r2SCAN0 gives Na4UO5 [I4/m] (+2.25% uniaxial strain along [001]) a calculated E_g (direct) of 5.115 eV.
DD-r2SCANH predicts that YLuAl2O6 [No. 164] (uniaxial [1-100] strain of -1%) has a calculated E_g (direct) of 6.942 eV.
DFT (r2SCAN) predicts that ordered CdSe0.5Te0.5 [No. 156] (shear strain of +1.5% between the [0001] and [11-20] directions) has a calculated E_g (direct) of 0.661 eV.
hybrid DFT (HSE06) gives HgZn4S2Te3 [No. 8] a calculated E_g (direct) of 1.488 eV.
hybrid DFT (HSE06) gives molybdite (molybdic anhydride) ((100) in-plane biaxial strain of +1.6%, no out-of-plane cell relaxation) a calculated E_g (direct) of 4.351 eV. In experiments on MoO3 (orthorhombic alpha-MoO3, Pnma), the smallest direct gap is 3.2 eV (nanostructure, diffuse reflectance spectroscopy).
hybrid DFT (HSE06) gives CuLi2IrH6 [No. 164] a calculated E_g (direct) of 3.038 eV.
hybrid DFT (HSE06) predicts that orthorhombic antiperovskite Ca3SiO [No. 62] (-2.25% [100] uniaxial strain, lateral dimensions fixed) has a calculated E_g (direct) of 0.567 eV, an E_strain of 4.833 meV atom⁻¹ and a stress along the uniaxial loading direction (positive for tension) of -3.239 GPa. Experimentally, unstrained Ca3SiO (Pnma) has a band gap of 0.87 eV (powder, diffuse reflectance).
DFT-PBEsol predicts that RbLi3In4H4 [Pm] has a calculated E_g (direct) of 0.197 eV.
BLYP predicts that Sn3Pb3Se5Te [No. 99] (remark: doubtful: the cells may differ in a second way, such as a distortion that only some of them made, so their differences needn't come from the stated change) has a calculated E_g (direct) of 0.525 eV.
DD-RSH-CAM gives KSrSb [No. 129] a calculated E_g (direct) of 2.074 eV and a median optical transition energy E_med of 3.958 eV.
GW (G0W0 from r2SCAN) predicts that BaLa2O4 [No. 63] (uniaxial [100] strain of -0.75%) has a calculated E_g (direct) of 3.952 eV.
hybrid DFT (HSE06) predicts that KSiO2H [No. 63] (remark: doubtful: it relaxed to a cell whose proportions differ from the given one's by over 8%) has a calculated E_g (direct) of 6.165 eV.
HSE06@PBE gives ordered Mg0.5Zn0.5Se [No. 122] a calculated E_g (direct) of 2.955 eV.
HSE06+D3(BJ) predicts that IrSBr [No. 59] has a calculated E_g (direct) of 1.163 eV.
optB86b-vdW gives MgZn2O3 [P3m1] (+1.2% uniaxial strain along [11-20]) a calculated E_g (direct) of 1.251 eV. In experiments on MgZn2O3 (alloy, P63mc), the band gap is 3.99 eV (film, optical transmission).
PBE0 gives Ag4Zn2Si2SeSTe6 [No. 1] (remark: doubtful) a calculated E_g (direct) of 1.480 eV.
HSE12s predicts that Cs2PdF3Br [Amm2] (-2.25% biaxial strain in the (001) plane, other dimensions held) has a calculated E_g (direct) of 3.720 eV.
hybrid DFT (HSE06) gives HgZnSi2O6 [No. 156] a calculated E_g (direct) of 1.091 eV and a median optical transition energy E_med of 8.338 eV.
r2SCAN0 predicts that TeAs2 [No. 164] (uniaxial [1-100] strain of +1.5%) (remark: doubtful) has a calculated E_g (direct) of 0.752 eV.
hybrid DFT (HSE06) gives NaSrGeNbO6 [No. 216] (lattice parameters set to NaSrSnNbO6 values) a calculated E_g (direct) of 3.941 eV.
TASK gives double perovskite Ba2CdWO6 (at 3 gigapascals) a calculated E_g (direct) of 4.081 eV.
HSE12s gives CuCd2InSe4 [No. 121] a calculated E_g (direct) of 1.214 eV. When CuCd2InSe4 (alloy, F-43m) is measured, the band gap is 1.05 eV.
DFT-PBEsol predicts that AlZn2SbO6 [No. 146] has a calculated E_g (direct) of 2.041 eV.
rev-vdW-DF2 gives PdSnSe3 [No. 12] a calculated E_g (direct) of 0.757 eV.